Crystal & Symmetry & Case & Method & Remark & Result & measured \\
\hline
ordered ZrSnS$_{2.5}$Se$_{1.5}$ & No. 156 & under an applied pressure of 8 GPa & r2SCAN+D3(BJ) & - & volume 21 A^3/atom & - \\
Cu$_{3}$SbSe$_{4}$ & No. 7 & - & GGA-PBEsol & - & volume 22 A^3/atom & Cu3SbSe4 (I-42m): volume = 22.59 Å³/atom (diffraction) \\
Hg3ZnS2Se2 & P3m1 & - & r²SCAN & - & formation energy -0.3 eV per atom & - \\
CuAu-type CuInS$_{2}$ & - & (001) biaxial strain, ε = -1.6% & LDA & - & strain energy E$_{s}$ 2.783 meV per atom; half-trace of the in-plane stress tensor (compression negative) -1.417 GPa & - \\
CdCu$_{2}$Se$_{3}$SnTe & No. 40 & - & BEEF-vdW & doubtful: it includes the strain energy of another functional's geometry & formation energy -0.3 eV per atom & - \\
NiAs-type AlP & No. 194 & - & GFN1-xTB (tight binding) & - & volume 18 A^3/atom & - \\
AgH$_{2}$NaS$_{2}$ & No. 6 & - & r²SCAN & - & volume 18 A^3/atom & - \\
C$_{2}$H$_{2}$N$_{6}$O$_{4}$ & No. 14 & under an applied pressure of 4.5 GPa & rVV10 & - & volume 9 A^3/atom & C2H2N6O4 (P21/c) at ambient pressure: volume = 11.47 Å³/atom (293 K, diffraction) \\
Cr$_{2}$NiO$_{6}$Sc & No. 146 & under uniaxial strain of -1.2% in the [11-20] direction & r²SCAN & - & a 5.063 Å; c 13.58 Å; ρ$_{calc}$ 5.063 g/cm3; average nearest-neighbour interatomic distance 1.938 Å; smallest first-neighbour distance of scandium 2.020 Å; distance from Sc to its farthest first-shell neighbor 2.238 Å & - \\
V5CoSi2 & P-4m2 & - & GGA-PBEsol & - & volume 12 A^3/atom & - \\
alpha-F$_{2}$Kr & No. 139 & - & HSE06+D3 & - & m$_{e}$* 1.15 m_0 & - \\
C12H14MnN4O14 & P-1 & - & r2SCAN+rVV10 & - & distance from Mn to its farthest first-shell neighbor 2.188 Å & - \\
LuN$_{2}$Y & No. 164 & (0001) biaxial strain, ε = +2.4% & SCAN0 & - & calculated minimum vertical band gap 2.572 eV & - \\
ordered Sc$_{0.25}$In$_{0.75}$N & No. 215 & - & SG4 & - & calculated minimum vertical band gap 1.097 eV & - \\
FeNi$_{2}$Ta & No. 139 & - & EAM (force field) & - & Hill-averaged shear modulus G$_{H}$ 74.47 GPa; VRH Young's modulus 199.9 GPa; ΔE relative to Amm2 16.65 meV per atom; Poisson's ratio (Voigt–Reuss–Hill average) 0.342; polycrystalline longitudinal sound velocity 5.022 km/s; polycrystalline transverse sound velocity 2.462 km/s & - \\
Sc$_{2}$Te$_{3}$ & No. 70 & (100) biaxial strain, ε = +1% & GGA-PBEsol & - & calculated VBM–CBM gap 0.0 eV & - \\
AlHf$_{7}$N$_{2}$ & No. 225 & - & r²SCAN & - & Poisson's ratio (Voigt–Reuss–Hill average) 0.304; polycrystalline longitudinal sound velocity 4.564 km/s; polycrystalline transverse sound velocity 2.422 km/s; elastic-constant Debye temperature T$_{D}$ 309.6 K & - \\
CCr$_{2}$ & No. 70 & - & r²SCAN & - & a 4.093 Å; lattice constant b 7.360 Å; c 14.02 Å; ρ$_{calc}$ 7.298 g/cm3; average nearest-neighbour interatomic distance 2.115 Å; smallest first-neighbour distance of carbon 2.106 Å & - \\
Cu$_{2}$PtSc & No. 123 & - & r²SCAN & - & density of states N(E) averaged over approximately E$_{F}$ ± 0.2 eV 0.585 states/eV per atom; mean magnitude of the group velocity on the Fermi surface 4.653 10⁵ m/s; Hill-averaged shear modulus G$_{H}$ 39.31 GPa; VRH Young's modulus 108.2 GPa; stiffness matrix element C11 200.9 GPa; stiffness matrix element C12 138.8 GPa & - \\
CsCN & Pmmn & - & r²SCAN & - & m$_{e}$* 0.96 m_0 & - \\
GeN$_{4}$Sc$_{2}$Zn & No. 121 & - & N12 & - & direction-averaged hole mass m$_{h}$ (harmonic mean) 2.792 m_0; Hill-averaged shear modulus G$_{H}$ 54.22 GPa; VRH Young's modulus 145.8 GPa; stiffness matrix element C11 196.2 GPa; stiffness matrix element C12 138.9 GPa & - \\
ordered Hg$_{0.2}$Zn$_{0.8}$Se$_{0.4}$Te$_{0.6}$ & No. 160 & - & r²SCAN & - & volume 27 A^3/atom & - \\
CoRu & No. 51 & lattice fixed to that of RuIr & BEEF-vdW & - & density of states N(E) averaged over approximately E$_{F}$ ± 0.2 eV 1.482 states/eV per atom; mean magnitude of the group velocity on the Fermi surface 2.535 10⁵ m/s; spin polarization P close to the Fermi level -4.71 %; largest local magnetic moment (spin contribution) 1.550 μ_B & - \\
BaIrO$_{6}$Rh & No. 162 & - & PBEsol+DMFT & - & largest long-lived d-shell local moment in the paramagnetic state 0.223 μ_B; instantaneous d-shell moment (maximum over sites) 1.388 μ_B; quasiparticle mass enhancement factor m*/m$_{b}$ 1.070 & - \\
Bi$_{2}$KO$_{6}$Ru & No. 146 & (0001) biaxial strain, ε = -1.2% & HSE & - & magnetic moment per atom 0.3 Bohr magnetons per atom & - \\
β-PbO2 & P42/mnm & +1% biaxial strain in the (110) plane & GGA-PBEsol & - & calculated VBM–CBM gap 0.0 eV & unstrained PbO2 (β, P42/mnm): optical gap = 1.7 eV \\
Ag$_{3}$Cu$_{4}$Pt & No. 25 & (100) biaxial strain, ε = +1% & MACE-MPA-0 (machine-learned potential) & - & volume 15 A^3/atom & - \\
MoS$_{4}$Sn & No. 59 & - & r2SCAN+D3(BJ) & - & density of states N(E) averaged over approximately E$_{F}$ ± 0.4 eV 0.382 states/eV per atom & - \\
ordered Cs$_{0.5}$Rb$_{0.5}$LaO$_{2}$ & No. 187 & - & OFR2 & - & volume 20 A^3/atom & - \\
GaGd$_{4}$Hg$_{2}$Pt & No. 47 & uniaxial ε_[010] = -2.25%, ε$_{⊥}$ = 0 & GGA-PBEsol & - & density of states N(E) averaged over approximately E$_{F}$ ± 0.2 eV 0.815 states/eV per atom; spin polarization P close to the Fermi level 2.44 %; largest local magnetic moment (spin contribution) 7.028 μ_B; strain energy E$_{s}$ 3.412 meV per atom; tension-positive uniaxial stress -2.214 GPa & - \\
Cu$_{5}$Pd$_{2}$Pt & No. 65 & - & r²SCAN & - & volume 13 A^3/atom & - \\
O$_{2}$SnV & No. 166 & - & mBEEF & doubtful: it includes the strain energy of another functional's geometry & formation energy -1.9 eV per atom & - \\